r2SCAN run on orthorhombic IrCuB (Fdd2) finished: volume = 11.7 Å^3/atom; vs expt.: volume 11.74 Å³/atom (diffraction)